[r2SCAN-L] tetragonal SnZr2Mg (space group I4/mmm, #139): V/N = 21.6 Å^3/atom
[LDA] W2Rh2CuAl3 (space group P4mm): V/N = 14.0 Å^3/atom
[HSE06] tetragonal SnWHf (space group I4/mmm, #139): V/N = 20.1 Å^3/atom
[N12] Ba2AgAsO6 (space group I4/m): V/N = 13.5 Å^3/atom
[TM] B11 CuTi: V/N = 14.0 Å^3/atom [experiment: volume = 14.22 Å³/atom (diffraction)]
[HSE06] monoclinic In4N2PAs (space group Pm, #6): V/N = 20.8 Å^3/atom
[PBEsol] monoclinic Al2CrMn3B4 (space group Cm, #8): V/N = 8.9 Å^3/atom
[HSE03] cubic ReMoV2 (space group F-43m, #216): V/N = 14.0 Å^3/atom